[PBEsol] cubic calcium fluoride, external pressure of 4 GPa: volume = 12.8 Å³ per atom [measured: CaF2 (Fm-3m) at ambient pressure: volume = 13.50 Å³/atom (100 K, diffraction)]
[PET-OMAD-S (machine-learned potential)] rock-salt zirconium monocarbide, biaxially strained by +0.75% in the (001) plane: energy relative to the unstrained cell = 2.398 meV/atom, mean in-plane stress, positive in tension = 4.038 GPa
[r2SCAN] RuIrAgCu in P3m1: formation energy = 0.19 eV per atom
[rSCAN] RbK3F4 in Pm-3m: energy of mixing from KF and RbF in the Fm-3m structure = 12.76 meV/atom
[r2SCAN] PtS in P42/mmc, -3% biaxial strain in the (001) plane: volume = 18.0 Å³ per atom [measured: unstrained PtS (P42/mmc): volume = 18.36 Å³/atom (diffraction)]
[PET-OMAD-S (machine-learned potential)] rock-salt scandium mononitride, external pressure of 3 GPa: longitudinal speed of sound in a polycrystal = 9.827 km/s, transverse speed of sound in a polycrystal = 6.182 km/s, elastic Debye temperature = 912.0 K [measured: ScN (Fm-3m) at ambient pressure: Debye temperature = 721 K]
[PBEsol on HSE06 bands+SOC] zinc-blende AlAs in F-43m, -1% uniaxial strain along [111]: electron mobility at 300 K (mean over directions) = 466.2 cm²/(V s), electron mobility at 300 K (along the stress) = 428.2 cm²/(V s), electron mobility at 300 K (across the stress, on average) = 485.2 cm²/(V s), hole mobility at 300 K (mean over directions) = 284.9 cm²/(V s), hole mobility at 300 K (along the stress) = 567.8 cm²/(V s), hole mobility at 300 K (across the stress, on average) = 143.4 cm²/(V s) [measured: AlAs (F-43m): electron mobility = 280 cm²/(V s) (300 K, weak doping limit); unstrained AlAs (zincblende, F-43m): hole mobility = 200 cm²/(V s) (300 K, intrinsic)]
[RPBE] copper, biaxially strained by +1.5% in the (001) plane: volume = 12.5 Å³ per atom [measured: unstrained Cu (Fm-3m): volume = 11.81 Å³/atom (diffraction)]